| crystal | space group | system | method | remark | result | observed |
|---|---|---|---|---|---|---|
| orthorhombic AuSn2 | Pbca | - | r²SCAN | - | density of states within about 0.4 eV of the Fermi level 0.328 states/eV per atom | - |
| trigonal InGaBAs3(11-20) | P3m1 | 3.9-Å-thick slab | DFT-LDA | doubtful: it includes the strain energy of another functional's geometry | surface energy 0.45 J/m2 | - |
| Cd2Zn4S3Se3 | Cm | - | r²SCAN | - | density 4.936 g/cm³; mean distance to the nearest neighbour 2.406 Å; lattice constant a 13.35 Å; lattice constant b 4.007 Å; lattice constant c 11.42 Å; β of the conventional cell 115.5 ° | - |
| L21 Co2FeAl(110) | - | 6.0-Å-thick slab | GGA-PBE | - | density of states within about 0.2 eV of the Fermi level 0.809 states/eV per atom; spin polarisation near the Fermi level -37.67 %; largest spin moment on one atom 2.720 μB | - |
| trigonal Ga2AlN3(11-20) | P3m1 | 6.3-Å-thick slab | PBE0@PBE | - | calculated band gap 3.88 eV | Ga2AlN3 (alloy, P63mc): band gap = 4.09 eV (film, photoluminescence peak) |
| YPt2Ga2 | I4/mmm | (100) surface, 8.3 Å film | GGA-PBE | - | surface energy 1.26 J/m2 | - |
| rhombohedral magnesium silicon nitride(11-20) | R-3m | 7.1-Å-thick slab | GGA-PBE | doubtful: it includes the strain energy of another functional's geometry | surface energy 2.34 J/m2 | - |
| NbWSTe3 | P3m1 | neutral Te interstitial, 24-atom cell, from the pure elements | rSCAN | doubtful: it includes the strain energy of another functional's geometry | formation energy 3.14 eV | - |
| rhombohedral Ru2RhNiAl4 | R-3m | neutral Ru-on-Rh antisite defect (RuRh), 32-atom host supercell | GGA-PBE | doubtful: the average over energy may be far from the value at the Fermi level itself, and can even change the other way | density of states within about 0.4 eV of the Fermi level 0.251 states/eV per atom | - |
| BaSrZr2O6 | Pmm2 | - | GGA-PBEsol | - | formation energy -3.39 eV/atom | - |
| tetragonal BaZn2As2(101) | - | 7.8-Å-thick slab | GGA-PBEsol | - | electron affinity 3.88 eV | - |
| rhombohedral ordered InTe0.5Se0.5 | R3m | 2D form, number of layers: 2 | HSE | doubtful | electron affinity 4.47 eV | - |
| zinc-blende GeC | F-43m | - | GGA-PBE | - | energy of mixing from C and Ge in the Fd-3m structure 378.1 meV/atom | - |
| monoclinic PdNiGe2(010) | P2_1/m | 5.3-Å-thick slab | GGA-PBE | - | density of states within about 0.2 eV of the Fermi level 0.457 states/eV per atom | - |
| wurtzite GaAs | P63mc | (11-20) surface, 10.1 Å film | RPBE | doubtful: it includes the strain energy of another functional's geometry | surface energy 0.37 J/m2 | GaAs (F-43m): surface energy = 0.73 J/m² (single crystal, (110) face, indentation bend fracture) |
| trigonal NiCuSb2(11-20) | P-3m1 | 4.0-Å-thick slab | PET-OMat-S (machine-learned potential) | - | surface energy 0.73 J/m2 | - |
| trigonal Al3N2P | P3m1 | Al-site Cd (CdAl) (next to 1 N), doped with 8.33% cadmium | r²SCAN | - | density of states within about 0.4 eV of the Fermi level 0.126 states/eV per atom | - |
| BC8 silicon | - | - | DFT-LDA | - | volume 17.7 Å³/atom | volume = 18.26 Å³/atom (diffraction) |
| tetragonal barium zirconate(100) | I4/mcm | 11.9-Å-thick slab | r²SCAN | - | mean distance to the nearest neighbour 2.161 Å; distance between the film's outermost nuclei 11.00 Å; shortest distance between two atoms 1.921 Å | - |
| tetragonal ordered PbTe0.5S0.5 | P4/mmm | - | r²SCAN | - | highest zone-centre vibration of the computed cell 101.5 cm⁻¹ | - |
| trigonal Si3C | P3m1 | neutral C-on-Si antisite defect (CSi) (site 3 of 9), 36-atom host supercell | GFN1-xTB (tight binding) | - | density of states within about 0.4 eV of the Fermi level 0.167 states/eV per atom | - |
| CdZn3S3O | Amm2 | - | GGA-PBEsol | - | mean distance from S to its 4 nearest neighbours 2.371 Å | - |
| Mg2ZnHgSTe3 | Pmm2 | - | r²SCAN | - | highest zone-centre vibration of the computed cell 328.3 cm⁻¹ | - |
| rhombohedral Ca2P(10-11) | R-3m | 7.1-Å-thick slab | PET-MAD-S 1.6 (machine-learned potential) | - | surface energy 0.64 J/m2 | - |